Calculated properties

CdBi2SiN4 (space group I-42m), at 10 GPa by rSCAN -> average DOS within approximately ±0.2 eV of the Fermi level 0.075 states/eV per atom
HfZrSe3Te (space group P3m1), +1% biaxial strain in the (0001) plane by r2SCAN -> average DOS within approximately ±0.2 eV of the Fermi level 0.110 states/eV per atom
Ta2CrCu (space group Fm-3m) by r2SCAN -> average DOS within approximately ±0.2 eV of the Fermi level 0.771 states/eV per atom, avg. Fermi velocity v_F 3.135 10⁵ m/s
Ba4SbAs (space group P4/mmm), keeping the Sr4SbAs lattice by HSE12 -> average DOS within approximately ±0.2 eV of the Fermi level 0.339 states/eV per atom
antiperovskite Mn4N, under 3 GPa pressure by mBEEF -> average DOS within approximately ±0.2 eV of the Fermi level 0.893 states/eV per atom, near-E_F spin polarization -67.33 %, highest spin magnetic moment among all atomic sites 3.904 μB; vs observed: Mn4N (Pm-3m) at ambient pressure: ordered moment = 3.9 μB (for Mn, corner site, neutron diffraction)
gamma′-Ni3Al, under uniaxial strain of -1% in the [001] direction by HSE06 -> average DOS within approximately ±0.2 eV of the Fermi level 0.216 states/eV per atom, near-E_F spin polarization 18.74 %, highest spin magnetic moment among all atomic sites 0.526 μB, energy difference ΔE with respect to the unstrained lattice 0.411 meV atom⁻¹, axial stress under uniaxial loading (tensile positive) -1.276 GPa; vs observed: unstrained Ni3Al (cubic Cu3Au type (L1_2), Pm-3m): ordered moment = 0.075 μB (for Ni, magnetisation)
HfTiCu (space group I4mm), under uniaxial strain of -3% in the [100] direction by PBEsol -> average DOS within approximately ±0.2 eV of the Fermi level 0.566 states/eV per atom, avg. Fermi velocity v_F 3.550 10⁵ m/s, energy difference ΔE with respect to the unstrained lattice 6.827 meV atom⁻¹, axial stress under uniaxial loading (tensile positive) -4.605 GPa
ZrPdGe2 (space group P4/nmm), keeping the ZrAuGe2 lattice by LDA (VWN) (remark: doubtful) -> average DOS within approximately ±0.2 eV of the Fermi level 0.593 states/eV per atom